First-principles data

[optB88-vdW] rock-salt PbSe (space group Fm-3m): modulus of elasticity in shear (isotropic) = 28.0 GPa, isotropic Young's modulus = 70.8 GPa, isotropic Poisson's ratio = 0.262, elastic stiffness constant C11 = 126 GPa, elastic stiffness constant C12 = 11.6 GPa, elastic stiffness constant C13 = 11.6 GPa [experimental value: shear modulus = 25.4 GPa, Young's modulus = 65.2 GPa (300 K, from measured sound speeds, ultrasonic pulse-echo), Poisson's ratio = 0.29 (300 K, from measured sound speeds, ultrasonic pulse-echo), C11 = 124 GPa (300 K), C12 = 19.3 GPa (300 K)]
[r2SCAN+U] copper(II) metaarsenite (space group P4_2/mbc, #135): incompressibility = 38 GPa
[MS2] B2 AuY: cell parameter a = 3.570 Å [experimental value: a = 3.559 Å (diffraction)]
[r2SCAN] Pt3Ho (space group Pm-3m, #221): cell parameter a = 4.079 Å [experimental value: a = 4.064 Å (X-ray powder diffraction)]
[an optimally tuned hybrid with spin-orbit coupling] Bi2SrO6 (space group P-31m, #162), r2SCAN-optimized structure: calculated direct band gap = 3.45 eV
[PBE+U] inverse spinel cupric ferrite (space group Imma, #74) (remark: of the electrons alone, at long wavelengths): refractive index n = 3.12, optical anisotropy Δn = 0.228
[revPBE+D3] C40 vanadium disilicide: net magnetic moment μ = 0.00 μB per atom
[PBE] orthopyroxene-type manganese metagermanate: cell parameter a = 5.533 Å, unit-cell parameter b = 19.491 Å, lattice parameter c = 9.422 Å [experimental value: a = 5.477, b = 19.267, c = 9.248 Å (diffraction, on the paper's own axes)]